Simulation summary

At the DFT-PBEsol level, Sc3AlN4 [I4/mmm] (-1% biaxial strain in the (001) plane) shows a shear modulus (Hill average) of 172.9 GPa, a Young's modulus (Hill average) of 415.5 GPa, an elastic constant C11 of 458.6 GPa, an elastic constant C12 of 122.2 GPa and an elastic constant C13 of 128.0 GPa.

At the PET-OMAD-S (machine-learned potential) level, cubic intermetallic MoW3 [Fm-3m] shows a shear modulus (Hill average) of 112.8 GPa, a Young's modulus (Hill average) of 299.2 GPa, a highest zone-centre vibration of the computed cell of 212.2 cm⁻¹, an energy of mixing from Mo and W in the Im-3m structure of -2.333 meV/atom, a Poisson's ratio (Hill average) of 0.326 and a longitudinal speed of sound in a polycrystal of 5.040 km/s.

At the PET-OMAD-S (machine-learned potential) level, ScNi2Ga [Fm-3m] shows a shear modulus (Hill average) of 43.79 GPa, a Young's modulus (Hill average) of 118.8 GPa, an elastic constant C11 of 170.8 GPa, an elastic constant C12 of 122.1 GPa, an elastic constant C44 of 64.84 GPa and a Poisson's ratio (Hill average) of 0.357.

At the DFT-PBEsol level, tetragonal HfSiC2 [P-4m2] shows a shear modulus (Hill average) of 37.32 GPa, a Young's modulus (Hill average) of 104.6 GPa, an elastic constant C11 of 323.0 GPa, an elastic constant C12 of 64.24 GPa, an elastic constant C13 of 133.9 GPa and an elastic constant C33 of 278.8 GPa.

At the PET-OMAD-S (machine-learned potential) level, LiSbTe2 [R-3m] shows a shear modulus (Hill average) of 22.08 GPa, a Young's modulus (Hill average) of 53.33 GPa, an elastic constant C11 of 61.21 GPa, an elastic constant C12 of 17.76 GPa, an elastic constant C13 of 16.54 GPa and an elastic constant C33 of 50.69 GPa.

According to MACE-MPA-0 (machine-learned potential), tetragonal intermetallic In2Ni [I4/mcm] has a shear modulus (Hill average) of 34.90 GPa, a Young's modulus (Hill average) of 90.13 GPa, an elastic constant C11 of 136.5 GPa, an elastic constant C12 of 66.01 GPa, an elastic constant C13 of 40.80 GPa and an elastic constant C33 of 97.01 GPa.

According to MACE-MPA-0 (machine-learned potential), tetragonal tantalum niobium carbide Ta2NbC3 [I4/mmm] has a shear modulus (Hill average) of 204.6 GPa, a Young's modulus (Hill average) of 517.7 GPa, an elastic constant C11 of 630.4 GPa, an elastic constant C12 of 284.6 GPa, an elastic constant C13 of 189.9 GPa and an elastic constant C33 of 722.3 GPa.

At the PET-OMAD-S (machine-learned potential) level, trigonal intermetallic NiCuAl [P3m1] shows a shear modulus (Hill average) of 60.69 GPa, a Young's modulus (Hill average) of 159.4 GPa, an elastic constant C11 of 229.7 GPa, an elastic constant C12 of 102.9 GPa, an elastic constant C13 of 78.30 GPa and an elastic constant C33 of 309.9 GPa.

At the PET-OMAD-S (machine-learned potential) level, orthorhombic FeAs2 (iron diarsenide) [Pnnm] shows a shear modulus (Hill average) of 92.63 GPa, a Young's modulus (Hill average) of 228.3 GPa, a Poisson's ratio (Hill average) of 0.233, a longitudinal speed of sound in a polycrystal of 5.872 km/s, a transverse speed of sound in a polycrystal of 3.466 km/s and an elastic Debye temperature of 466.1 K. In experiments on it, the Debye temperature is 510 K (single crystal, calorimetric, specific heat).

According to PET-OMAD-S (machine-learned potential), anatase titania [I41/amd] (at 7.5 GPa) has a shear modulus (Hill average) of 55.61 GPa, a Young's modulus (Hill average) of 152.4 GPa, an elastic constant C11 of 420.9 GPa, an elastic constant C12 of 151.2 GPa, an elastic constant C13 of 156.6 GPa and an elastic constant C33 of 180.4 GPa. Experimentally, TiO2 (phase not stated) at ambient pressure has a Young's modulus of 280 GPa (typical, dense ceramic). Experimentally, TiO2 (rutile, P42/mnm) at ambient pressure has a shear modulus of 108.1 GPa (isotropic polycrystalline average).

According to DFT-PBEsol, trigonal yttrium scandium aluminum nitride YScAlN3 [P3m1] has a shear modulus (Hill average) of 122.5 GPa, a Young's modulus (Hill average) of 306.0 GPa, an elastic constant C11 of 372.2 GPa, an elastic constant C12 of 131.4 GPa and an elastic constant C13 of 97.72 GPa.

At the DFT-PBEsol level, Rb2ICl [P4/mmm] shows a shear modulus (Hill average) of 6.36 GPa, a Young's modulus (Hill average) of 16.36 GPa, a highest zone-centre vibration of the computed cell of 107.0 cm⁻¹, an energy of mixing from RbCl and RbI in the Fm-3m structure of 46.93 meV/atom, a Poisson's ratio (Hill average) of 0.287 and a longitudinal speed of sound in a polycrystal of 2.565 km/s.